First-principles data

α-Ga$_{2}$O$_{3}$, Ir incorporated on the Ga sublattice, 1 in 16 by HSE06 (remark: doubtful) → calculated widest gap near the Fermi level 2.718 eV [experiment: undoped Ga2O3 (α, corundum, R-3c): band gap = 5.1 eV]
monoclinic Zn$_{3}$Mo$_{2}$O$_{9}$ [P2$_{1}$/m, monoclinic] by r2SCAN → calculated widest gap near the Fermi level 3.227 eV, calculated gap between filled and empty levels 3.227 eV
orthorhombic SrCuBiS$_{3}$ [Cmcm, orthorhombic] by DD-r2SCANH → calculated widest gap near the Fermi level 2.634 eV, calculated gap between filled and empty levels 2.634 eV
SnGe2STe2 [Pm], N substituting for S (next to 4 Ge and 2 Sn), 1 in 4 by HSE06 → calculated widest gap near the Fermi level 0.783 eV, calculated gap between filled and empty levels 0.000 eV
half-Heusler TiPtGe by EV93 → calculated widest gap near the Fermi level 0.896 eV, calculated gap between filled and empty levels 0.896 eV
β-HgS by HSE06 → calculated widest gap near the Fermi level 0.467 eV, calculated gap between filled and empty levels 0.467 eV [experiment: HgS (F-43m): optical gap = 0.54 eV (film, absorption edge from transmission and reflection)]
WSe2 [P-6m2], Ta substituting for W (site 1 of 3), 1 in 12 by MGGAC → calculated widest gap near the Fermi level 0.903 eV, calculated gap between filled and empty levels 0.000 eV [experiment: WSe2 (P-6m2): optical gap = 1.65 eV (film, 1 layer, A exciton absorption peak)]
In7AlP4As4 [Pm], neutral In vacancy (site 5 of 7), 32-atom cell by HSE06 → calculated widest gap near the Fermi level 0.823 eV